{"formula": "CuIn2PS2", "sg": "I-4m2", "case": "(100)-oriented surface, film thickness 8.0 Å", "xc": "GGA-PBE", "ionization energy [eV]": 4.79}
{"formula": "HfZrSe4", "case": "neutral hafnium monovacancy in a sheet, 24-atom supercell", "xc": "HSE03", "ionization energy [eV]": 6.28}
{"formula": "TlGaSe2", "sg": "I4/mcm", "case": "(100) surface, 3.9 Å film", "xc": "r²SCAN", "ionization energy [eV]": 5.71}
{"formula": "MgBrI", "case": "Te substituting for I in a sheet, 1 in 12", "xc": "HSE", "ionization energy [eV]": 6.16}
{"formula": "InAl2P3", "sg": "Imm2", "case": "(100)-oriented surface, film thickness 7.9 Å", "xc": "r²SCAN", "ionization energy [eV]": 5.87}
{"formula": "rutile SnO2", "sg": "P42/mnm", "case": "(001) surface, 4.9 Å film", "measured": "SnO2 (rutile, P42/mnm): ionisation energy = 8.5 eV", "xc": "optB86b-vdW", "ionization energy [eV]": 6.40}
{"formula": "PbSbAsO6", "sg": "P312", "case": "(11-20)-oriented surface, film thickness 5.2 Å", "xc": "HSE06@PBE", "ionization energy [eV]": 8.03}
{"formula": "CdCl2", "sg": "P-4m2", "case": "2D sheet, 3 monolayers", "xc": "r2SCAN+rVV10", "ionization energy [eV]": 8.17}
{"formula": "rutile GeO2", "case": "(110)-oriented surface, film thickness 6.3 Å", "xc": "r²SCAN", "ionization energy [eV]": 8.45}
{"formula": "BeCdSSe", "sg": "R3m", "case": "(11-20)-oriented surface, film thickness 5.8 Å", "xc": "TPSS", "ionization energy [eV]": 6.03}
{"formula": "SnPtS4", "sg": "P2/m", "case": "2D sheet, 3 monolayers", "xc": "HSE06@PBE", "ionization energy [eV]": 6.53}
{"formula": "Mg2PCl", "sg": "P3m1", "case": "(11-20)-oriented surface, film thickness 7.9 Å", "xc": "HSE06@PBE", "ionization energy [eV]": 5.49}
{"formula": "CdTe", "case": "(10-10) slab, thickness ≈ 12 Å", "xc": "GGA-PBEsol", "ionization energy [eV]": 5.28}
{"formula": "BiSb3SeTe5", "sg": "Cm", "case": "2D sheet, 3 monolayers", "xc": "LDA", "remark": "doubtful", "ionization energy [eV]": 4.77}
{"formula": "PbAl2HfO6", "sg": "P-3m1", "case": "(11-20)-oriented surface, film thickness 3.5 Å", "xc": "LDA", "ionization energy [eV]": 5.57}
{"formula": "CaF2", "case": "(111) slab, ~13 Å thick, outermost F replaced by Cl", "xc": "GGA-PBE", "ionization energy [eV]": 8.56}
{"formula": "2H-CuGaO2", "sg": "P63/mmc", "case": "(11-20) surface, 4.5 Å film", "xc": "GGA-PBEsol", "ionization energy [eV]": 4.82}
{"formula": "RbGaF4", "sg": "I-4m2", "case": "(100)-oriented surface, film thickness 14.8 Å", "xc": "HSE06@PBE", "ionization energy [eV]": 10.33}
{"formula": "Ga3AlAs3Sb", "sg": "P3m1", "case": "(11-20)-oriented surface, film thickness 8.3 Å", "xc": "PBE+D4", "ionization energy [eV]": 4.95}
{"formula": "Al4PAs2Sb", "sg": "P3m1", "case": "(11-20) surface, 4.1 Å film", "xc": "vdW-DF-cx", "ionization energy [eV]": 5.43}
{"formula": "Ge3H", "case": "sheet, with Br for the outermost H", "xc": "LDA", "remark": "doubtful: the k-points may have missed a band edge, or a crossing of bands", "ionization energy [eV]": 5.61}
{"formula": "wurtzite BeO", "sg": "P63mc", "case": "(11-20) surface, 8.1 Å film", "xc": "GGA-PBEsol", "ionization energy [eV]": 7.37}
{"formula": "MgBr2", "case": "sheet", "xc": "r²SCAN", "ionization energy [eV]": 7.13}
{"formula": "monoclinic GaAlO3", "sg": "C2/m", "case": "(001) surface, 22.2 Å film", "xc": "GGA-PBEsol", "ionization energy [eV]": 6.69}